First-principles data

| formula | space group | system | experiment | functional | volume per atom [Å³/atom] |
|---|---|---|---|---|---|
| SnB2Te4 | I422 | - | - | PET-OMat-S (machine-learned potential) | 27.4 |
| InGa2 | I4/mmm, no. 139 | uniaxial [100] strain of +2% | - | DFT-PBEsol | 20.4 |
| AgZnAs | P6_3mc, no. 186 | - | - | PET-OMat-S (machine-learned potential) | 21.1 |
| MoS2 | P-6m2 | +3% biaxial strain in the (0001) plane | unstrained MoS2 (R3m): volume 17.61 Å³/atom (diffraction) | r2SCAN+D3(BJ) | 19.3 |
| Ta5Ru | Cmmm, no. 65 | - | - | DFT (r2SCAN) | 17.2 |
| BaNb2O6 | Pmma | - | BaNb2O6 (P21/c): volume 13.86 Å³/atom (diffraction) | DFT-PBEsol | 13.9 |
| In2Al4As5Sb | P3m1, no. 156 | +1% isotropic strain within the (0001) plane | - | MACE-MPA-0+D3(BJ) (machine-learned potential) | 25.9 |
| Zr5Al2B3 | R-3m | - | - | DFT (r2SCAN) | 17.9 |
| Mg4HgTe5 | R-3m, no. 166 | at 2 gigapascals | - | DFT-PBEsol | 25.3 |
| Co4Ga3Sn | P4/mmm, no. 123 | uniaxial [100] strain of +0.75% | - | DFT (r2SCAN) | 12.4 |
| Ir8Te5S7 | P1, no. 1 | +1.2% isotropic strain within the (001) plane | - | PET-MAD-S 1.6 (machine-learned potential) | 19.2 |
| Li2SrGeS3Se | Cm, no. 8 | - | - | PET-OMat-S (machine-learned potential) | 22.3 |
| Pb5SnZnSe7 | R3m, no. 160 | - | - | DFT (r2SCAN) | 27.8 |
| RbKCl2F12 | R-3, no. 148 | +2% isotropic strain within the (11-20) plane | - | DFT-PBEsol | 15.4 |
| C8H8N2O2 | C2/c, no. 15 | at 3 gigapascals | C8H8N2O2 (C2/c) at ambient pressure: volume 9.64 Å³/atom (173 K, diffraction) | r2SCAN+D4 | 7.8 |
| Cu3AuPd6 | C2, no. 5 | - | - | SevenNet-l3i5 (machine-learned potential) | 14.8 |